monoclinic BaSrTi2O6 (BST 50/50) (Pm, monoclinic), -0.8% biaxial strain in the (100) plane; rigid-ion Morse (force field) (remark: doubtful); volume per atom: 12.4 Å3/atom
monoclinic InGa3As4 (Cm, monoclinic); r²SCAN; calculated minimum direct band gap: 0.484 eV [lab value: In0.25Ga0.75As (alloy, F-43m): band gap = 1.18 eV (film, strained on GaAs, optical measurement)]
orthorhombic YTaO4 (yttrium orthotantalate) (Cmmm, orthorhombic), at 7.5 GPa; r²SCAN; calculated VBM–CBM gap: 3.18 eV [lab value: YTaO4 (P2/c): optical gap = 5.1 eV (at an unstated temperature, from absorption and luminescence, on a powder)]
hexagonal LiCuSb (P63mc, hexagonal); PET-OMAD-S (machine-learned potential); VRH shear modulus G: 24.16 GPa; modulus of elasticity (Hill average): 64.63 GPa; C11: 114.5 GPa; C12: 53.65 GPa; C13: 45.54 GPa; C33: 86.39 GPa
2H-WSe2 (P63/mmc), -2.25% biaxial strain in the (0001) plane, other dimensions held; GFN1-xTB (tight binding); energy difference ΔE with respect to the unstrained lattice: 12.77 meV atom⁻¹; average in-plane stress (tensile positive): -5.034 GPa
Sn2GeSi (P-4m2), at 1.5 GPa; HSE06; calculated VBM–CBM gap: 0.68 eV
hexagonal CaIn2 (P63/mmc, hexagonal), +1.2% biaxial strain in the (0001) plane; PBEsol; average DOS within approximately ±0.2 eV of the Fermi level: 0.180 states/eV per atom; energy difference ΔE with respect to the unstrained lattice: 2.145 meV atom⁻¹; average in-plane stress (tensile positive): 1.362 GPa
orthorhombic ScMoGa2 (Pmm2, orthorhombic); SCAN; volume per atom: 16.9 Å3/atom
monoclinic CoCu3Al5 (P2/m, monoclinic), at 6 GPa; r²SCAN; average DOS within approximately ±0.2 eV of the Fermi level: 0.306 states/eV per atom; near-E_F spin polarization: -15.93 %
monoclinic NbW3 (P2/m, monoclinic); SevenNet-0 (machine-learned potential); volume per atom: 16.6 Å3/atom
orthorhombic BaHg2SnSe4 (I222, orthorhombic); PET-OMat-S (machine-learned potential); wavenumber of the lowest-lying optical phonon at the Brillouin zone centre (negative if imaginary): 20.66 cm⁻¹
double perovskite Ba2ZnMoO6, -0.75% biaxial strain in the (001) plane; PBEsol (remark: doubtful); harmonic average of the effective mass of holes over crystal directions: 0.785 m_e